Simulation summary

rVV10 predicts that HfPtS3Se (Cm, #8) has a frequency of the lowest Γ-point optical mode (negative values denote imaginary frequencies) of 68.21 1/cm.

r2SCAN+rVV10 gives MgYCu2Ga2 intermetallic (P-3m1, #164) a theoretical bandgap energy of 0.00 eV.

r2SCAN predicts that Sc2RuPt (P4/mmm) has an elastic stiffness coefficient c33 of 269.9 GPa, an elastic stiffness coefficient c44 of 61.89 GPa, a Hill-averaged Poisson ratio of 0.302, a vL (polycrystal) of 5.122 km/s, a polycrystalline transverse sound velocity of 2.726 km/s and a ΘD (elastic) of 353.6 K.

Measurements on ZnMoO4 (P2/c) find an optical gap of 3.17 eV (at an unstated temperature, by optical absorption, on a powder of microcrystals). vdW-DF-cx gives monoclinic zinc molybdate (-4.5% biaxial strain in the (100) plane) a theoretical smallest direct gap of 2.474 eV.

PBEsol predicts that BaSrCaWO6 (F-43m, #216) has a theoretical bandgap energy of 2.78 eV.

PBEsol gives cesium strontium mercury chloride (Cs2SrHgCl6) (Fm-3m, #225) (remark: doubtful: two programs disagree under PBEsol) a directional harmonic mean hole mass ⟨1/mh*⟩⁻¹ of 0.849 m0.

HSE06 gives In2ScAl2N5 (R3m) (on the lattice of In2GaAl2N5) a theoretical bandgap energy of 2.37 eV.

r2SCAN+SOC gives AlGaSbBi (I212121, #24) an E_form of -0.10 eV per atom.

HSE06 gives Ir3Rh intermetallic (P4/mmm, #123) a DOS within ~0.2 eV of EF of 0.757 states/eV per atom and a mean Fermi velocity ⟨vF⟩ of 7.119 10⁵ m/s.

HSE03 predicts that CaSe2 (C2/m) has a theoretical bandgap energy of 0.73 eV.

PBEsol gives cadmium mercury zinc sulfide (CdHgZn2S4) (I-42m, #121) an E_form of -0.61 eV per atom.

HSE06 gives Ga3In2S2 (R-3m) a theoretical bandgap energy of 0.00 eV.

N12 predicts that SrMg2NSb (P4/mmm, #123) has a theoretical bandgap energy of 0.00 eV.

PBEsol+SOC predicts that PdNi2Ga intermetallic (P4/mmm, #123) has a theoretical bandgap energy of 0.00 eV.

HSE06 predicts that titanium ruthenium telluride (TiRuTe) (F-43m, #216) has a theoretical smallest direct gap of 2.132 eV.

AM05 predicts that Sc3C (R-3c) has a theoretical bandgap energy of 0.00 eV.

r2SCAN predicts that scandium copper silicide (ScCu2Si2) (I4/mmm, #139) has an E_form of -0.53 eV per atom.

optB86b-vdW gives YSc2Rh3Ni6 intermetallic (C2/m, #12) a DOS within ~0.4 eV of EF of 1.102 states/eV per atom, a spin polarization P close to the Fermi level of -17.65 % and a maximum site-projected spin moment of 0.346 μB.

PET-OMat-S (machine-learned potential) predicts that tantalum niobium nitride (TaNbN2) (Amm2, #38) has a volume of 10.8 Å³ per atom.

r2SCAN gives SrCaAuGa (R3m) a ρ of 5.004 g/cm³, an average distance from each atom to its closest neighbor of 2.909 Å, a cell parameter a of 4.497 Å, a c lattice constant of 22.41 Å and a mean bond length between the Au site and its 3 nearest neighbours of 2.597 Å.

PBEsol predicts that hafnium vanadium nitride (HfVN2) (P-6, #174) has an electron-phonon resistivity at 300 K of 47.4 μΩ cm.

MACE-MPA-0 (machine-learned potential) predicts that HfNb2CN2 (I4mm, #107) has an elastic stiffness coefficient c44 of 92.47 GPa, a Hill-averaged Poisson ratio of 0.306, a vL (polycrystal) of 6.943 km/s, a polycrystalline transverse sound velocity of 3.673 km/s and a ΘD (elastic) of 543.6 K.

r2SCAN gives cesium rubidium lithium fluoride (CsRbLi4F6) (Cmmm, #65) a ρ of 3.889 g/cm³, an average distance from each atom to its closest neighbor of 2.097 Å, a cell parameter a of 5.568 Å, a lattice constant b of 9.918 Å, a c lattice constant of 5.569 Å and an average distance from the F site to its first coordination shell of 2.022 Å.

optB88-vdW gives Ta2ZrWC3 (R3m) (on the lattice of Ta2NbWC3) a DOS within ~0.2 eV of EF of 0.441 states/eV per atom.

PET-OMAD-S (machine-learned potential) predicts that Cs2CaCdBi2 intermetallic (P-4m2, #115) has a volume of 39.7 Å³ per atom.

HSE06 gives NiAs-type IrSb (remark: without LO-TO splitting) a highest optical phonon frequency at Γ of 189 1/cm.

r2SCAN-L predicts that cobalt platinum nickel nitride (CoPtNi2N) (P4/mmm, #123) (remark: not the ground state) has a theoretical bandgap energy of 0.00 eV.

HISS gives Sn2PtS3Se3 (P3m1, #156) (+2.4% uniaxial strain along [0001]) a theoretical smallest direct gap of 2.107 eV.

PBEsol gives Al4N2PSb (Pm, #6) (+1.5% uniaxial strain along [001]) a cell parameter a of 5.784 Å, a lattice constant b of 3.506 Å, a c lattice constant of 6.395 Å, a ρ of 3.697 g/cm³, an average distance from each atom to its closest neighbor of 2.066 Å and a distance from antimony to the closest atom in its first coordination shell of 2.587 Å.

r2SCAN+D3(BJ)-ATM predicts that In5P2Bi3 (I-4m2, #119) has an E_form of -0.10 eV per atom.

BEEF-vdW predicts that SrSbO3 (R-3, #148) has an electron band mass of 0.38 m0.

r2SCAN gives silver aluminum oxide (Pna21, #33) (-1.2% biaxial strain in the (001) plane) a frequency of the lowest Γ-point optical mode (negative values denote imaginary frequencies) of 51.36 1/cm, an orientationally averaged electronic relative permittivity εr,∞ of 3.881 and a zero-frequency electronic refractive index (directional average) of 1.970.